Simulation summary

Compound	Symmetry	measured	Functional	Volume [Å3/atom]
strontium zinc oxide	#166	SrZnO2 (Pnma): volume 13.90 Å³/atom (diffraction)	SevenNet-l3i5 (machine-learned potential)	19.5